{"compound": "KAuTe2", "space_group": "C2/m", "method": "HSE06 hybrid DFT", "computed minimum vertical gap between the valence and conduction bands [eV]": 0.81}
{"compound": "Na2Ba4W2O11", "space_group": "Amm2", "method": "HSE06 hybrid DFT", "computed minimum vertical gap between the valence and conduction bands [eV]": 4.88}
{"compound": "zinc diarsenide", "space_group": "I4122", "method": "r2SCAN meta-GGA", "total magnetic moment per atom [μB/atom]": 0.00}
{"compound": "MnPtO4", "space_group": "I41md", "method": "DFT (PBEsol)", "computed band-gap energy [eV]": 0.00}
{"compound": "cubic Laves phase ScFe2", "system": "transition: Curie", "method": "PBE linear response, mean field", "mean-field Curie temperature from linear-response theory [K]": 901}
{"compound": "CsZnAs", "space_group": "P63/mmc", "method": "DFT (PBE)", "ΔEf [eV atom⁻¹]": -0.44}
{"compound": "Ba2YBiO6", "space_group": "C2/m", "expt.": "Ba2YBiO6 (Fm-3m): volume 15.73 Å³/atom (diffraction)", "method": "DFT (PBE)", "average volume per atom [A^3/atom]": 16.2}
{"compound": "YIrPtSi2", "space_group": "P4/nmm", "method": "DFT (PBE)", "ρ [g cm⁻³]": 10.39, "atomization energy per atom [eV atom⁻¹]": 6.35, "N(EF) [per eV per atom]": 0.31}
{"compound": "AgPdF6", "space_group": "P-1", "method": "r2SCAN meta-GGA", "computed band-gap energy [eV]": 0.46}
{"compound": "Rb2Ba2(O2)3", "space_group": "I213", "method": "r2SCAN meta-GGA", "ρ [g cm⁻³]": 5.04, "formation energy with respect to competing phases [meV per atom]": 69, "atomization energy per atom [eV atom⁻¹]": 3.90}
{"compound": "ZrCl", "space_group": "R-3m", "method": "rev-vdW-DF2", "ρ [g cm⁻³]": 4.79, "N(EF) [per eV per atom]": 0.709}
{"compound": "BaCuAuH", "space_group": "P3m1", "method": "r2SCAN meta-GGA", "ΔEf [eV atom⁻¹]": -0.40}
{"compound": "cesium hexafluoroantimonate", "space_group": "Fm-3m", "method": "HSE06 hybrid DFT", "ΔEf [eV atom⁻¹]": -2.67}
{"compound": "beryllium oxide", "space_group": "Cmc21", "expt.": "BeO (P63mc): formation enthalpy -608 kJ/mol (298 K)", "method": "HSE06 hybrid DFT", "ΔEf [eV atom⁻¹]": -2.83}
{"compound": "RbInTe2", "space_group": "C2/c", "method": "DFT (PBE)", "ρ [g cm⁻³]": 4.30, "atomization energy per atom [eV atom⁻¹]": 2.68}
{"compound": "Sr2TlN", "space_group": "P63/mmc", "method": "r2SCAN+rVV10", "average volume per atom [A^3/atom]": 26.8}
{"compound": "LiFeTeBr", "space_group": "P4/nmm", "method": "r2SCAN meta-GGA", "average volume per atom [A^3/atom]": 26.5}
{"compound": "sulfur dibromide", "space_group": "I-42d", "method": "rev-vdW-DF2", "ΔEf [eV atom⁻¹]": 0.08}
{"compound": "tungsten sulfoselenide", "space_group": "Pnma", "method": "r2SCAN+rVV10", "ρ [g cm⁻³]": 8.35, "formation energy with respect to competing phases [meV per atom]": 2, "atomization energy per atom [eV atom⁻¹]": 5.49}
{"compound": "UNpAlB6", "space_group": "Pbam", "method": "r2SCAN meta-GGA", "ρ [g cm⁻³]": 9.73, "atomization energy per atom [eV atom⁻¹]": 6.11, "N(EF) [per eV per atom]": 0.341}
{"compound": "ordered Mg0.75Zn0.25Se", "space_group": "I-42m", "method": "an optimally tuned hybrid (PBE-based, with a spin-orbit correction)", "computed direct–fundamental bandgap difference (optimally tuned hybrid functional) [eV]": 0.00}
{"compound": "KTlBr2", "space_group": "P4/mmm", "method": "DD-r2SCANH with spin-orbit coupling", "bandgap difference (lowest direct − fundamental, DD-r2SCANH) [eV]": 0.00}
{"compound": "LiSr2NpO6", "space_group": "P21/c", "method": "DFT (PBE)", "ΔEf [eV atom⁻¹]": -2.73}
{"compound": "Cu3NbS4", "space_group": "I-42m", "method": "r2SCAN+rVV10", "ρ [g cm⁻³]": 4.51, "formation energy with respect to competing phases [meV per atom]": 58, "atomization energy per atom [eV atom⁻¹]": 4.57}